First-principles data

[PBE+D3(BJ)] antifluorite Li2S: calculated bandgap = 3.33 eV
[B3LYP] wurtzite GaP [P63mc]: calculated bandgap = 2.45 eV; vs lab value: GaP (wurtzite, P63mc): band gap = 2.13 eV (nanostructure, 4 K)
[GW (G0W0 from PBE)] 1T-HfS2, (0001)-plane biaxial strain: -1%: calculated bandgap = 1.77 eV; vs lab value: unstrained HfS2 (1T layered, P-3m1): band gap = 2.0 eV
[rSCAN] B2 AlPd, (110)-plane biaxial strain: +1%: calculated bandgap = 0.00 eV
[LDA] Ge3Si5 [Cmm2], uniaxial [010] strain of -0.8%: calculated bandgap = 0.34 eV
[HSE06] In3PAs2 [I-4m2]: calculated bandgap = 0.47 eV; vs lab value: In3PAs2 (alloy, F-43m): band gap = 0.7 eV (0 K, transmission edge and photoluminescence)
[GGA-PBE] AgLiSe [P4/nmm], +2% (001) biaxial strain, out-of-plane dimension fixed: calculated bandgap = 0.33 eV
[r²SCAN] GeSe, sheet: calculated bandgap = 1.06 eV
[GGA-PBE] PdPtFeMn [Pmmm], under 10 GPa: calculated bandgap = 0.00 eV
[revPBE] PdTiSi2 [P4/mmm], lattice fixed to that of TiNiSi2: calculated bandgap = 0.00 eV
[GGA-PBE] TiGeO4 [P-421m], lattice fixed to that of SnGeO4: calculated bandgap = 1.26 eV
[rev-vdW-DF2] Nb2Si6C5Ge3 [P3m1]: calculated bandgap = 0.00 eV
[GGA-PBEsol] Ga3InSb4 [P3m1], +3% (0001) biaxial strain, out-of-plane dimension fixed: calculated bandgap = 0.00 eV; vs lab value: unstrained Ga0.75In0.25Sb (alloy, F-43m): band gap = 0.5 eV (polycrystal, 300 K, electrical and optical)
[HSE06@PBE] Cd2TeSe [Cm], uniaxial [010] strain of +3%: calculated bandgap = 1.12 eV
[PBEsol+U] HgB2TiO6 [R-3], (0001)-plane biaxial strain: +0.75%: calculated bandgap = 2.20 eV
[WC] MoSc3N [Pm-3m]: calculated bandgap = 0.00 eV